Calculated properties

Calculations on In3Al2N3As2 (space group Cm, No. 8) with r2SCAN+SOC yield a density of states within about 0.4 eV of the Fermi level of 0.045 states/eV per atom.
Calculations on the (110) surface of Ti-Pd-Cu compound Ti2PdCu2 (space group P4/nmm, No. 129) (film thickness 6.7 Å) with HSE06 yield a work function of 4.4 eV.
With SG4, we obtain for the (010) surface of ordered RbAuSe0.5Te0.5 (space group Amm2, No. 38) (film thickness 10.5 Å) (remark: doubtful: the cells may differ in a second way, such as a distortion that only some of them made, so their differences needn't come from the stated change) a computed smallest direct gap of 1.629 eV.
Calculations on the (110) surface of La-Ni-Au compound La2Ni2Au (space group Cmmm, No. 65) (film thickness 11.3 Å) with r2SCAN+rVV10 yield a work function of 2.7 eV.
Calculations on the (100) surface of sellaite (MgF2) (film thickness 13.9 Å) with HSE12 yield a computed smallest direct gap of 9.493 eV. Experimentally, bulk MgF2 (P42/mnm) has a band gap of 12.0 eV.
With r2SCAN, we obtain for the Ag-In compound Ag8In (space group I4/mmm, No. 139) a density of states within about 0.2 eV of the Fermi level of 0.260 states/eV per atom.
With rVV10, we obtain for a neutral V_{S} center (site 5 of 5) in ordered NbWS2.5Se1.5 (space group Cm, No. 8) (24-atom supercell) (remark: doubtful: the average over energy may be far from the value at the Fermi level itself, and can even change the other way) a density of states within about 0.4 eV of the Fermi level of 0.253 states/eV per atom.
With r2SCAN, we obtain for the (100) surface of Ce-Rh-Sn compound CeRh2Sn2 (space group P4/nmm, No. 129) (film thickness 4.4 Å) a net moment of 0.1 μB per atom.
Calculations on a (111) film of Mg3Ga (about 12 Å thick, with Y for the outermost Ga) with HSE06 yield a work function of 2.9 eV.
Calculations on the (11-20) surface of Zn4SSe3 (space group P3m1) (3.9 Å film) with r2SCAN yield an electron affinity of 3.0 eV.
With HSEsol, we obtain for the (11-20) surface of potassium thallium iodide KTlI2 (space group R-3m, No. 166) (film thickness 7.4 Å) a computed smallest direct gap of 3.222 eV.
Calculations on a Br_{I} center in a sheet of ZrS2I2 (1-in-12 replacement) with PBEsol yield a substitution energy of -0.5 eV.
Calculations on the (10-10) surface of SrTe (space group P63/mmc) (8.0 Å film) with PBEsol+D3(BJ) yield an electron affinity of 3.0 eV. In experiments on SrTe (Fm-3m), the electron affinity is 2.4 eV (temperature dependence of conductivity and thermionic emission).
With PET-OMat-S (machine-learned potential), we obtain for the (010) surface of manganese chromium tantalum oxide MnCr2TaO8 (space group Cmmm, No. 65) (film thickness 9.6 Å) (remark: not the ground state) a surface energy of 0.7 J/m².
Calculations on a Ta_{Cu} center in L12-ordered Au3Cu (1-in-8 replacement) with HSE06 yield a density of states within about 0.4 eV of the Fermi level of 0.346 states/eV per atom.
Calculations on an Y_{Hf} center (6-fold site) in calcium hafnium oxide Ca4Hf4O11 (space group Pm, No. 6) (1-in-8 replacement) with HSE06 yield a computed widest gap near the Fermi level of 2.860 eV, a computed gap between filled and empty levels of 1.297 eV, a net spin moment of the cell of 1 μB and a largest spin moment on one atom of 0.031 μB.